* ordered In₀.₅Ga₀.₅Se₀.₅Te₀.₅ (space group Fmmm), under biaxial strain of +1.5% in the (001) plane: r²SCAN lattice parameter a 6.684 Å, cell length b 11.93 Å, length of lattice vector c 11.77 Å, ρ 5.537 g/cm3, average nearest-neighbor distance 2.721 Å, smallest first-neighbour distance of gallium 2.442 Å
* pyrochlore lutetium hafnate: PBE0 computed band-gap energy 4.90 eV
* Re₃B (space group Cmcm), at a pressure of 4 GPa: WC V/N 12.2 Å3/atom [observed: Re3B (Cmcm) at ambient pressure: volume = 12.21 Å³/atom (diffraction)]
* S (elemental sulfur) (space group Pbam), at a pressure of 4.5 GPa: LAK (remark: doubtful: it includes the strain energy of another functional's geometry) enthalpy with the P3221 phase taken as zero 329.1 meV atom⁻¹
* W2S3Se, sheet: HSEsol (remark: doubtful) electron affinity χ 3.42 eV
* SnMoS₄, 2D sheet: PBEsol average nearest-neighbor distance 2.429 Å, separation of the outermost nuclei along the surface normal 2.861 Å, lattice parameter a 3.409 Å, cell length b 6.429 Å, Mo-site bond length averaged over the 6 nearest neighbours 2.413 Å
* Li₃Cr₂Fe₂O₈ (space group C2/m): PBE+U net magnetic moment μ 1.00 μB per atom
* RuCo2NiSi8 (space group R3m), -3% uniaxial strain along [0001], other dimensions held: PBE density of states within about 0.4 eV of the Fermi energy 0.324 states/eV per atom, E_strained − E_unstrained 11.77 meV atom⁻¹, σ (uniaxial, tension positive) -9.202 GPa
* NbRu (space group P4/mmm): PBE V/N 15.9 Å3/atom [observed: volume = 15.88 Å³/atom (diffraction)]
* ordered CuIn₀.₅Al₀.₅O₂ (space group P3̄m1): PBEsol second-order elastic constant C33 441.8 GPa, second-order elastic constant C44 25.51 GPa, Poisson's ratio (Hill) 0.354, polycrystalline P-wave velocity 6.095 km/s, transverse sound velocity v_t of the polycrystalline aggregate 2.900 km/s, Debye temperature (elastic) 428.1 K
* antifluorite dimagnesium silicide: PBE0@PBE computed lowest direct band-gap energy E_dir 3.202 eV [observed: smallest direct gap = 2.17 eV (roughly, at 77 K, by reflectivity)]
* TiNbO₄ (space group I4̄m2), +1.12% shear, axes [100] and [001]: PBE density of states within about 0.2 eV of the Fermi energy 0.567 states/eV per atom, spin polarization near E_F 60.20 %, largest on-site spin moment 0.417 μ_B, E_strained − E_unstrained 0.114 meV atom⁻¹, shear stress 0.269 GPa
* Heusler LiAg₂In, uniaxial strain ε = +1% along [111]: r²SCAN density of states within about 0.2 eV of the Fermi energy 0.268 states/eV per atom, avg. Fermi velocity v_F 12.89 10⁵ m/s, E_strained − E_unstrained 0.512 meV atom⁻¹, σ (uniaxial, tension positive) 1.083 GPa
* Sb₂SeTe₂, 2D sheet: PBE+D3(BJ) electron affinity χ 4.40 eV
* WO3 (space group Pm-3m), +0.75% biaxial strain in the (110) plane: PBEsol (remark: doubtful) orientationally averaged effective hole mass (harmonic average) 1.694 m_e
* KBa₄P₃O (space group I4/mcm): r2SCAN+D3(BJ)-ATM bulk modulus B 35 GPa
* B₂NP (space group P3m1): PBEsol V/N 8.7 Å3/atom
* Pb2TiHfO6 (space group Amm2): PW91 V/N 13.8 Å3/atom
* ordered CdSn₀.₅Si₀.₅N₂ (space group Pc), +3% shear, axes [010] and [001]: PBE CBM effective mass 0.13 m_e
* ordered Sn₀.₅Ge₀.₅ (space group P6₃mc): PBE0 computed lowest direct band-gap energy E_dir 0.275 eV
* rocksalt yttrium(III) nitride, uniaxial strain ε = -3% along [110]: PBEsol ρ 6.076 g/cm3, average nearest-neighbor distance 2.401 Å, smallest first-neighbour distance of nitrogen 2.401 Å, maximum first-shell N–neighbour separation r_max 2.441 Å, average transverse strain 0.624 % [observed: unstrained YN (Fm-3m): density = 5.89 g/cm³ (X-ray density)]
* Ga2PSb (space group P3m1): PBE V/N 25.3 Å3/atom
* 2H-tungsten(IV) selenide: GFN1-xTB (tight binding) (remark: without LO-TO splitting) highest phonon wavenumber at q = 0 (without LO–TO splitting) 311 cm⁻¹ [observed: highest zone-centre phonon = 310 cm⁻¹ (resonant Raman scattering)]
* ordered Sc₀.₅In₀.₅N (space group R3̄m): PBEsol lowest ω_opt(Γ) (< 0 if imaginary) 133.2 cm⁻¹, direction-averaged optical dielectric constant 9.049